Simulation summary

Within r2SCAN meta-GGA, monoclinic MnTcSb [Cm] is found to have a cell volume per atom of 18.4 Å³/atom.

trigonal UMnNiO₆ [P312] was studied in r2SCAN+U, where its magnetic moment equals 0.00 Bohr magnetons per atom.

orthorhombic V₈Zr₄N₇ [Cmm2] was studied in GGA-PBE, where its G equals 108 GPa and its E equals 280 GPa.

KFeCl4 [C2] was studied in r2SCAN+U+rVV10, where its largest local moment equals 3.89 Bohr magnetons, its saturation magnetization equals 0.00 T and its energy of the lowest non-ferromagnetic order relative to the ferromagnetic state equals -5 meV per magnetic atom.

Within r2SCAN meta-GGA, SrCuSF [P4/nmm] is found to have a cell volume per atom of 16.8 Å³/atom. In experiments on SrCuSF (P4/nmm), the volume is 16.94 Å³/atom (diffraction).

tetragonal BeFe₂Na₄As₄ [I-42m] was studied in r2SCAN+rVV10, where its E_form equals -0.39 eV/atom.

orthorhombic MnSe₂ [Pnnm] was studied in HSE06 hybrid DFT, where its computed minimum vertical gap between the valence and conduction bands equals 0.76 eV.

monoclinic MoV₂O₈ [P2₁/m] was studied in r2SCAN+rVV10, where its E_form equals -2.33 eV/atom.

triclinic NbFe₂HgO₆ [P-1] was studied in r2SCAN+U, where its magnetic moment equals 0.00 Bohr magnetons per atom.

K2CuSbCl6 [Fm-3m] was studied in r2SCAN+rVV10, where its magnetic moment equals 0.00 Bohr magnetons per atom.

monoclinic Li₂Na₂P₂S₆ [C2/m] was studied in r2SCAN meta-GGA, where its cell volume per atom equals 21.2 Å³/atom.

Within r2SCAN+rVV10, TlCd2SbTe4 [R-3m] is found to have a G of 11 GPa and an E of 31 GPa.

rhombohedral BaZrB₂O₆ [R-3m] was studied in HSE06 hybrid DFT, where its cell volume per atom equals 13.2 Å³/atom. As measured, BaZrB2O6 (R3c) has a volume of 13.07 Å³/atom (diffraction).

orthorhombic SiPN₃ [Pna2₁] was studied in HSE06 hybrid DFT, where its computed electronic band gap equals 5.79 eV.

monoclinic NiSc₅Si₄ [C2/c] was studied in GGA-PBE, where its mass per unit volume equals 3.63 g cm⁻³, its formation energy ΔE_cp relative to the most competing phases equals 67 meV atom⁻¹, its cohesive energy of the solid equals 5.12 eV/atom and its Fermi-level density of states equals 0.79 per eV per atom.

orthorhombic GaLi₂ [Cmcm] was studied in r2SCAN meta-GGA, where its G equals 31 GPa and its E equals 72 GPa.